Benchmark for RbYbS2 (R-3m)

### Volume
| source | value | notes |
|---|---|---|
| lab | 26.11 Å³/atom | 293 K, diffraction |
| r2SCAN+rVV10 | 26.29 Å³/atom | calculated |